Computed values

Compound & Symmetry & System & Functional & V/N [Å³/atom] & expt. \\
\hline
L12 Ni3Sn & - & under biaxial strain of +3% in the (001) plane & PET-MAD-S 1.6 (machine-learned potential) & 12.9 & unstrained Ni3Sn (Pm-3m): volume 13.03 Å³/atom (diffraction) \\
anti-NiAs-type niobium nitride & - & - & SCAN & 10.6 & volume 10.55 Å³/atom (diffraction) \\
Ag4Al & I4/m & - & DFT (PBEsol) & 16.3 & - \\
Sr2Li2MgO2Se2 & I4/mmm & - & DFT (PBEsol) & 17.0 & - \\
HfAl2Si & I-4m2 & - & DFT (PBEsol) & 15.9 & - \\
ReNi5 & Cmmm & - & hybrid DFT (HSE06) & 11.1 & - \\
NiCu3Al2 & Cmmm & - & DFT (PBEsol) & 12.0 & - \\
Ca2PdSn & P4/mmm & - & PET-OMAD-S (machine-learned potential) & 23.7 & - \\
silica (SiO2) & Ibam & [100] axis strained uniaxially by -3.6% & DFT (PBEsol) & 12.8 & unstrained SiO2 (P3221): volume 12.57 Å³/atom (diffraction) \\
diindium pentatelluride (In2Te5) & I4/m & under biaxial strain of -3% in the (001) plane & HSE12s & 34.1 & unstrained In2Te5 (C2/c): volume 35.19 Å³/atom (diffraction) \\
SrCu2Ga & C2/m & - & vdW-DF2 & 22.8 & SrCu2Ga (R-3m): volume 20.96 Å³/atom (diffraction) \\
Fr2AsCl5 & I4mm & under biaxial strain of +0.75% in the (001) plane & PET-MAD-S 1.6 (machine-learned potential) & 35.1 & - \\
Sr2TeI2 & P-3m1 & - & r2SCAN+D3(BJ) & 42.2 & - \\
wurtzite zinc telluride & P6_3mc & under biaxial strain of +0.75% in the (10-10) plane & r2SCAN+D3(BJ) & 28.3 & unstrained ZnTe (P63mc): volume 27.59 Å³/atom (diffraction) \\
ScSbSe & P4/nmm & - & DFT (LDA) & 22.8 & - \\
In3Al2Ga2SbAs6 & Cm & - & N12 & 25.5 & - \\
BeHg3S2Se2 & Fmm2 & under biaxial strain of -2% in the (001) plane & SevenNet-0+D3(BJ) (machine-learned potential) & 23.5 & - \\
GaAlAs2 & C2/m & - & vdW-DF-C09 & 24.1 & - \\
AlPSnS & P3m1 & - & rVV10 & 25.0 & - \\
gold(I) chloride (AuCl) & I4_1/amd & - & DFT (PBEsol) & 24.6 & - \\
BaCaCu2Ag2 & P-3m1 & - & DFT (r2SCAN) & 24.1 & - \\
CoMn & Pm-3m & - & MS-B86bl & 11.4 & - \\
Zr4Si2CN & P-3m1 & under biaxial strain of -0.75% in the (0001) plane & MS0 & 15.6 & - \\
SrPd2Ga & R-3m & - & MACE-MPA-0 (machine-learned potential) & 22.5 & - \\